formula; symmetry; system; method; remark; highest-frequency Γ mode without LO–TO splitting [cm⁻¹]; experimental value
pseudocubic Si3P4; P-43m; -; PET-OMAD-S (machine-learned potential); without LO-TO splitting; 495; Si3P4 (P-43m): highest zone-centre phonon 494 cm⁻¹ (nanostructure, infrared absorption)
K2PbGeBr6; R3; at 6 GPa; HSE06 hybrid DFT; without LO-TO splitting; 203; -
ordered PbZr0.5Ti0.5O3; Cm; -; r2SCAN meta-GGA; without LO-TO splitting; 718; -
B1 In1 Ti3; Pm-3m; -; HSE06 hybrid DFT; without LO-TO splitting; 700; -
Bi2 Cs2 K2 Zn1; R-3m; -; DFT (PBEsol); without LO-TO splitting; 247; -
InGaSb2; R3m; -; DFT (PBEsol); without LO-TO splitting; 210; -
Cd1 N6; C2; -; DFT (PBEsol); without LO-TO splitting; 2173; -
Al1 Ga5 N6; P3m1; -; DFT (PBEsol); without LO-TO splitting; 777; -